First-principles data

At the HSE06 hybrid DFT level, stannite-type Cu2HgGeS4 shows a calculated widest gap near the Fermi level of 1.124 eV and a calculated gap between filled and empty levels of 1.124 eV. In experiments on Cu2HgGeS4 (high-temperature orthorhombic, Pmn21), the band gap is 1.6 eV.

According to DD-r2SCANH, Pt substituting for Ag (5-fold site) in Ag2HPO4 in P3112 (1 in 6) (remark: doubtful) has a calculated widest gap near the Fermi level of 2.299 eV.

According to HSE06 hybrid DFT, an In_Cd center (next to 1 S and 3 Se) in Mg2Cd2S3Se in #156 (site fraction 1/8) has a calculated widest gap near the Fermi level of 1.750 eV and a calculated gap between filled and empty levels of 0.000 eV.

At the r2SCAN+D3(BJ) level, a neutral V_Hf center in HfZrS2Se2 in #11 (24-atom simulation cell) shows a calculated widest gap near the Fermi level of 1.045 eV and a calculated gap between filled and empty levels of 1.045 eV.

According to HSE06 hybrid DFT, In4Ga4As7Sb in #6 has a calculated widest gap near the Fermi level of 0.217 eV and a calculated gap between filled and empty levels of 0.217 eV.

At the DSH level, TlCdSbCl6 in #149 shows a calculated widest gap near the Fermi level of 4.697 eV and a calculated gap between filled and empty levels of 4.697 eV.

At the HSE06 hybrid DFT level, MgCd2Zn2O5 in Cm shows a calculated widest gap near the Fermi level of 1.974 eV and a calculated gap between filled and empty levels of 1.974 eV.

According to HSE06 hybrid DFT, a neutral Hg_i center in BaHgSnS4 in #40 (28-atom simulation cell) (remark: doubtful: the cells may differ in a second way, such as a distortion that only some of them made, so their differences needn't come from the stated change) has a calculated widest gap near the Fermi level of 2.376 eV and a calculated gap between filled and empty levels of 2.376 eV. Measurements on undoped BaHgSnS4 (Ama2) find a band gap of 2.77 eV (powder).

According to DFT (PBEsol), a neutral F_i center in RaHfS3 in #38 (30-atom simulation cell) has a calculated widest gap near the Fermi level of 0.748 eV and a calculated gap between filled and empty levels of 0.000 eV.

At the HSE06 hybrid DFT level, a neutral V_S center (site 2 of 2) in La2S3 in #12 (30-atom simulation cell) shows a calculated widest gap near the Fermi level of 1.772 eV, a calculated gap between filled and empty levels of 0.000 eV and a largest spin moment on one atom of 0.129 μB. When undoped La2S3 (phase not stated) is measured, the band gap is 2.8 eV.

According to HSE06 hybrid DFT, La3LuO6 in Pm has a calculated widest gap near the Fermi level of 5.274 eV and a calculated gap between filled and empty levels of 5.274 eV.

At the DFT (PBEsol) level, a neutral Cu_i center in CsIrS2 in #194 (32-atom simulation cell) shows a calculated widest gap near the Fermi level of 0.866 eV and a calculated gap between filled and empty levels of 0.000 eV.

At the GW (G0W0 from r2SCAN) level, a neutral Te_Se center (site 3 of 3) in ZnInGaSe3Te in #1 (35-atom simulation cell) shows a calculated widest gap near the Fermi level of 2.040 eV and a calculated gap between filled and empty levels of 2.040 eV.

At the r2SCAN+D3(BJ) level, a Bi_Te center (site 1 of 2) in Zn3SSeTe in #6 (site fraction 1/4) shows a calculated widest gap near the Fermi level of 0.449 eV and a calculated gap between filled and empty levels of 0.000 eV.

At the HSE06 hybrid DFT level, a neutral V_Ga center in In2GaP3 in #25 (24-atom simulation cell) (remark: doubtful) shows a calculated widest gap near the Fermi level of 1.138 eV.

According to DFT (PBEsol), a Ga_Cd center (site 4 of 7) in Cd7ZnS2Se6 in #6 (site fraction 1/14) has a calculated widest gap near the Fermi level of 0.351 eV and a calculated gap between filled and empty levels of 0.000 eV.

According to HSE06 hybrid DFT, Fe2TiO5 in #15 has a calculated widest gap near the Fermi level of 3.463 eV, a calculated gap between filled and empty levels of 3.463 eV and a largest spin moment on one atom of 4.037 μB. Experiment gives Fe2TiO5 (alloy, Cmcm) a band gap of 1.81 eV (diffuse reflectance).

According to DD-r2SCANH, a Sn_P center in MgGeP2 in #122 (site fraction 1/16) has a calculated widest gap near the Fermi level of 1.095 eV, a calculated gap between filled and empty levels of 1.095 eV, a net spin moment of the cell of 1 μB and a largest spin moment on one atom of 0.241 μB. In the lab, undoped MgGeP2 (sphalerite, F-43m) shows a band gap of 2.0 eV.

At the HSE06 hybrid DFT level, a Hg_Zn center in zincblende ZnSe (site fraction 1/27) shows a calculated widest gap near the Fermi level of 2.248 eV and a calculated gap between filled and empty levels of 2.248 eV. Experiment gives undoped ZnSe (F-43m) a band gap of 2.67 eV (300 K, direct).

According to vdW-DF-C09, a Rb_Ba center in laurionite-type BaHOI (site fraction 1/8) has a calculated widest gap near the Fermi level of 3.945 eV and a calculated gap between filled and empty levels of 0.000 eV.

At the DFT-LDA level, a Pb_Mg center in Mg2C in #225 (site fraction 1/32) (remark: doubtful: the pseudopotential, basis or grid may have caused an error) shows a calculated widest gap near the Fermi level of 0.558 eV and a calculated gap between filled and empty levels of 0.558 eV.

According to r2SCANh, a Sn_Hf center (6-fold site) in HfGeSiN4 in #8 (site fraction 1/4) has a calculated widest gap near the Fermi level of 2.996 eV and a calculated gap between filled and empty levels of 2.996 eV.

According to DFT-LDA, 3R-CuGaO2 has a calculated widest gap near the Fermi level of 1.129 eV and a calculated gap between filled and empty levels of 1.129 eV. Experimentally, CuGaO2 (R-3m) has a band gap of 2.55 eV (powder, optical absorption).

At the r2SCAN meta-GGA level, a neutral Y_i center in YScN2 in #12 (32-atom simulation cell) shows a calculated widest gap near the Fermi level of 0.900 eV and a calculated gap between filled and empty levels of 0.000 eV.

According to HSE06 hybrid DFT, NiV2F12 in P-1 has a calculated widest gap near the Fermi level of 3.174 eV, a calculated gap between filled and empty levels of 3.174 eV and a largest spin moment on one atom of 1.796 μB.

At the r2SCANh level, KBaCoH6 in #216 shows a calculated widest gap near the Fermi level of 3.540 eV and a calculated gap between filled and empty levels of 3.540 eV.

At the DFT-LDA level, stannite-type Cu2CdSnSe4 shows a calculated widest gap near the Fermi level of 0.424 eV and a calculated gap between filled and empty levels of 0.000 eV. Experimentally, it has a band gap of 0.96 eV.

At the r2SCAN+rVV10 level, a neutral Tl interstitial in TlMnAlF6 in P312 (27-atom cell) shows a calculated widest gap near the Fermi level of 2.769 eV and a calculated gap between filled and empty levels of 0.000 eV.

According to DFT (PBEsol), a sheet of Zr3S5Te has a calculated widest gap near the Fermi level of 0.665 eV and a calculated gap between filled and empty levels of 0.665 eV.

According to DD-r2SCANH, a Mg_Sr center in SrO2 in #63 (doped with 25% magnesium) has a calculated widest gap near the Fermi level of 7.410 eV and a calculated gap between filled and empty levels of 7.410 eV.

At the HSE06 hybrid DFT level, a Li_Ag center in chalcopyrite AgGaTe2 (site fraction 1/8) shows a calculated widest gap near the Fermi level of 1.338 eV and a calculated gap between filled and empty levels of 1.338 eV. When undoped AgGaTe2 (chalcopyrite, I-42d) is measured, the band gap is 1.32 eV (direct).

According to HSE06 hybrid DFT, a neutral W_i center in W4MoS7Se3 in #8 (30-atom simulation cell) has a calculated widest gap near the Fermi level of 0.353 eV and a calculated gap between filled and empty levels of 0.000 eV.